Calculated properties

Cd3SeTe2 (Cm) (Cm order with 44% unlike pairs) was studied in GGA-PBEsol, where its calculated density equals 5.782 g/cm³, its mean NN distance equals 2.709 Å, its a-axis length equals 14.91 Å, its b-axis lattice constant equals 4.502 Å, its unit-cell edge length c equals 12.69 Å and its lattice angle β of the conventional cell equals 115.2 °.
Within GGA-PBE, NaCl-type iron mononitride (remark: not the ground state; doubtful) is found to have a calculated density of 7.029 g/cm³, a mean NN distance of 2.021 Å, an a-axis length of 4.041 Å and an average nearest-neighbor distance at the 6-coordinate Fe site of 2.021 Å.
InGa3Al2As6 (P3m1) was studied in GGA-PBEsol, where its calculated density equals 4.842 g/cm³, its mean NN distance equals 2.464 Å, its a-axis length equals 4.058 Å, its unit-cell edge length c equals 19.90 Å and its average nearest-neighbor distance at the 4-coordinate As site equals 2.487 Å.
Within GGA-PBEsol, molybdenum (Im-3m) is found to have a calculated density of 10.38 g/cm³ and an a-axis length of 3.132 Å. When Mo (Im-3m) is measured, the density is 10.3 g/cm³ (fibre) and a = 3.141 Å (polycrystal, arc melted).
ZnSnO2 (Imma) was studied in PBE+D3(BJ), where its calculated density equals 5.328 g/cm³, its mean NN distance equals 2.071 Å, its a-axis length equals 5.500 Å, its b-axis lattice constant equals 5.574 Å, its unit-cell edge length c equals 8.786 Å and its average nearest-neighbor distance at the 4-coordinate Zn site equals 2.016 Å.
Within GGA-PBEsol, MnFe2Pd4Pt5 (Pmm2) is found to have a calculated density of 15.21 g/cm³, a mean NN distance of 2.704 Å, an a-axis length of 3.850 Å, a b-axis lattice constant of 3.851 Å, a unit-cell edge length c of 11.54 Å and an average nearest-neighbor distance at the 12-coordinate Pt site of 2.721 Å.
AuScO2 (P3m1) was studied in PBE+D3(BJ), where its calculated density equals 7.444 g/cm³, its mean NN distance equals 1.993 Å, its a-axis length equals 3.488 Å, its unit-cell edge length c equals 5.799 Å and its average nearest-neighbor distance at the 4-coordinate Sc site equals 2.000 Å.
LiZnAuSn (F-43m) was studied in r²SCAN, where its calculated density equals 9.233 g/cm³, its mean NN distance equals 2.830 Å, its a-axis length equals 6.535 Å and its average nearest-neighbor distance at the 8-coordinate Zn site equals 2.830 Å.
Within GGA-PBEsol, K2WCl6 (Fm-3m) is found to have a calculated density of 3.465 g/cm³, a mean NN distance of 2.594 Å, an a-axis length of 9.690 Å and an average nearest-neighbor distance at the 12-coordinate K site of 3.427 Å. Measurements on it find a = 9.88 Å (K2PtCl6 type).
Within PBE+D3(BJ), ordered InTe0.5Se0.25S0.25 (P3m1) (remark: doubtful) is found to have a calculated density of 5.424 g/cm³.
SrCaSnZrO6 (F-43m) was studied in r²SCAN, where its calculated density equals 5.272 g/cm³, its mean NN distance equals 2.204 Å, its a-axis length equals 8.175 Å and its average nearest-neighbor distance at the 6-coordinate Sn site equals 2.029 Å.
In3Ga4Sb2As5 (R3m) was studied in r²SCAN, where its calculated density equals 5.448 g/cm³, its mean NN distance equals 2.555 Å, its a-axis length equals 4.236 Å, its unit-cell edge length c equals 73.06 Å and its average nearest-neighbor distance at the 4-coordinate Sb site equals 2.671 Å.
iron disilicide (Fmmm) was studied in GGA-PBEsol, where its calculated density equals 5.152 g/cm³, its mean NN distance equals 2.384 Å, its a-axis length equals 4.697 Å, its b-axis lattice constant equals 7.824 Å, its unit-cell edge length c equals 7.858 Å and its average nearest-neighbor distance at the 15-coordinate Si site equals 2.741 Å. Experimentally, FeSi2 (Cmce) has a density of 4.75 g/cm³ (pycnometry).
Within PBE+D3(BJ), GaB5N4P2 (P3m1) is found to have a calculated density of 3.137 g/cm³, a mean NN distance of 1.669 Å, an a-axis length of 2.677 Å, a unit-cell edge length c of 20.62 Å and an average nearest-neighbor distance at the 3-coordinate Ga site of 1.808 Å.
Within GGA-PBEsol, Ir2Co3Si10 (R-3m) is found to have a calculated density of 6.879 g/cm³, a mean NN distance of 2.322 Å, an a-axis length of 3.808 Å, a unit-cell edge length c of 48.57 Å and an average nearest-neighbor distance at the 8-coordinate Ir site of 2.452 Å.
Within GGA-PBEsol, Ba2CeCu3O7 (Pmmm) is found to have a calculated density of 6.888 g/cm³, a mean NN distance of 2.093 Å, an a-axis length of 3.835 Å, a b-axis lattice constant of 3.923 Å, a unit-cell edge length c of 11.50 Å and an average nearest-neighbor distance at the 8-coordinate Ce site of 2.386 Å.
HfZr2VS8 (P3m1) was studied in rev-vdW-DF2, where its calculated density equals 4.411 g/cm³, its mean NN distance equals 2.515 Å, its a-axis length equals 3.562 Å, its unit-cell edge length c equals 22.90 Å and its average nearest-neighbor distance at the 6-coordinate V site equals 2.433 Å.
Within GGA-PBE, Na2TiMoO6 (Pmm2) is found to have a calculated density of 3.875 g/cm³, a mean NN distance of 1.944 Å, an a-axis length of 3.831 Å, a b-axis lattice constant of 7.720 Å, a unit-cell edge length c of 4.141 Å and an avg. 1NN shell distance (Na site) of 2.395 Å.
Within GGA-PBEsol, AlBN2 (P3m1) is found to have a calculated density of 3.327 g/cm³, a mean NN distance of 1.641 Å, an a-axis length of 2.851 Å, a unit-cell edge length c of 4.665 Å and an average nearest-neighbor distance at the 4-coordinate B site of 1.676 Å.
Within PBE+D3(BJ), SbInSeTe2 (R3m) is found to have a calculated density of 6.529 g/cm³, a mean NN distance of 2.931 Å, an a-axis length of 4.184 Å, a unit-cell edge length c of 28.73 Å and an average nearest-neighbor distance at the 6-coordinate In site of 2.913 Å.
Within PBE+D3(BJ), InVTe4 (P-6m2) (spins alternating (0001) planes) is found to have a calculated density of 7.085 g/cm³ and a mean NN distance of 2.870 Å.
Within GGA-PBEsol, ordered PbZr0.5Ti0.5O3 (R3m) is found to have a calculated density of 8.097 g/cm³, a mean NN distance of 2.057 Å, an a-axis length of 5.707 Å, a unit-cell edge length c of 14.17 Å and a closest interatomic contact involving lead of 2.459 Å.
SrNiO2 (Pnma) was studied in GGA-PBEsol, where its calculated density equals 6.016 g/cm³, its mean NN distance equals 2.106 Å, its a-axis length equals 5.474 Å, its b-axis lattice constant equals 3.410 Å, its unit-cell edge length c equals 10.55 Å and its average nearest-neighbor distance at the 4-coordinate Ni site equals 2.026 Å.
Within GGA-PBE, bct tin (I4/mmm) (started as I4/mmm) is found to have a calculated density of 7.069 g/cm³, a mean NN distance of 3.334 Å, an a-axis length of 4.069 Å, a unit-cell edge length c of 3.369 Å and a closest interatomic contact involving tin of 3.334 Å. Experiment gives it a = 3.182, c = 5.831 Å (diffraction). Experiment gives Sn (white tin, I41/amd) a density of 7.3 g/cm³ (293 K).
cubic perovskite cesium magnesium fluoride was studied in r²SCAN, where its calculated density equals 4.823 g/cm³, its mean NN distance equals 2.271 Å, its a-axis length equals 4.194 Å and its average nearest-neighbor distance at the 12-coordinate Cs site equals 2.965 Å.
Pb3Zr2O7 (I4/mmm) was studied in GGA-PBEsol, where its calculated density equals 8.481 g/cm³, its mean NN distance equals 2.189 Å, its a-axis length equals 4.140 Å, its unit-cell edge length c equals 20.93 Å and its avg. 1NN shell distance (Pb site) equals 2.855 Å.
Within r2SCAN+rVV10, ordered Si0.5Ge0.5 (P3m1) is found to have a calculated density of 3.939 g/cm³, a mean NN distance of 2.383 Å, an a-axis length of 3.916 Å, a unit-cell edge length c of 9.589 Å and an avg. 1NN shell distance (Ge site) of 2.414 Å.
RbCdBr3 (P63/mmc) was studied in r²SCAN, where its calculated density equals 4.290 g/cm³, its mean NN distance equals 2.990 Å, its a-axis length equals 7.619 Å, its unit-cell edge length c equals 6.740 Å and its closest interatomic contact involving cadmium equals 2.785 Å. When RbCdBr3 (NH4CdCl3 type, Pnma) is measured, the density is 4.68 g/cm³.
Within GGA-PBE, VSiC2 (P63mc) is found to have a calculated density of 3.844 g/cm³, a mean NN distance of 1.918 Å, an a-axis length of 3.116 Å, a unit-cell edge length c of 10.59 Å and an average nearest-neighbor distance at the 4-coordinate V site of 1.967 Å.
Within r2SCAN+D3(BJ), W3SnS4Te4 (P3m1) is found to have a calculated density of 7.968 g/cm³, a mean NN distance of 2.598 Å, an a-axis length of 3.376 Å, a unit-cell edge length c of 27.63 Å and an average nearest-neighbor distance at the 6-coordinate Sn site of 2.953 Å.
6H-zinc selenide (started as P63mc) was studied in GGA-PBEsol, where its calculated density equals 5.346 g/cm³, its mean NN distance equals 2.441 Å, its a-axis length equals 3.985 Å, its unit-cell edge length c equals 19.56 Å and its closest interatomic contact involving zinc equals 2.440 Å. Experiment gives ZnSe (F-43m) a density of 5.266 g/cm³.
hexagonal indium nitride was studied in GGA-PBE, where its calculated density equals 6.646 g/cm³, its mean NN distance equals 2.184 Å, its a-axis length equals 3.583 Å, its unit-cell edge length c equals 5.791 Å and its average nearest-neighbor distance at the 4-coordinate N site equals 2.187 Å. Experiment gives InN (P63mc) a density of 6.78 g/cm³ (wurtzite) and a = 3.545, c = 5.703 Å (wurtzite).